DFT results

When NaLiNb2O6 (R3) is calculated with HSE06@PBE, the theoretical band gap is 5.07 eV.
We ran SevenNet-l3i5 (machine-learned potential) on TaNbCo6 intermetallic (P-6m2, no. 187) and found that its volume is 12.1 Å³/atom.
When antiperovskite Sc3InN (-4.5% biaxial strain in the (001) plane, other dimensions held) is calculated with DFT-PBEsol, the lowest optical phonon at the zone centre (negative if imaginary) is 170.8 cm⁻¹.
We ran WC on Fe2Si3 (P-4c2) (+2.25% biaxial strain in the (001) plane) (remark: doubtful: the gap is so narrow that the bands may be crossed or inverted) and found that its theoretical band gap is 0.13 eV.
We ran DFT (r2SCAN) on magnesium zinc telluride (MgZn3Te4) (Amm2, no. 38) (+0.75% biaxial strain in the (001) plane) and found that its energy relative to the unstrained cell is 0.573 meV/atom and its mean in-plane stress, positive in tension is 0.430 GPa.
When a sheet of MoSTe (+1.5% biaxial strain in its plane) is calculated with DFT-PBEsol, the theoretical band gap is 0.91 eV.
When strontium iron oxide (Sr2Fe2O5) (P4/mmm, no. 123) (no spin) is calculated with DFT-PBE, the volume is 12.1 Å³/atom. Experimentally, Sr2Fe2O5 (Ima2) has a volume of 13.57 Å³/atom (diffraction).
We ran DFT-PBEsol on Ga3InAs4 (P-43m) and found that its bulk modulus is 63 GPa.